Simulation summary

1. TiMo$_{2}$S$_{6}$ (space group Cm), two-dimensional structure, 1 layer: HSE06+D3(BJ) computed lowest direct band-gap energy E$_{dir}$ 0.606 eV
2. Sn$_{3}$S$_{5}$Se (space group P31m), two-dimensional structure, 1 layer: r²SCAN+D3(BJ) computed lowest direct band-gap energy E$_{dir}$ 2.060 eV
3. ZrSn$_{2}$S$_{2}$Se$_{4}$ (space group Cm), two-dimensional structure, 1 layer: HSE12s computed lowest direct band-gap energy E$_{dir}$ 1.758 eV
4. CsAgSe$_{4}$ (space group P2$_{1}$2$_{1}$2$_{1}$): r²SCAN computed lowest direct band-gap energy E$_{dir}$ 1.551 eV; vs expt.: band gap = 1.63 eV (optical diffuse reflectance)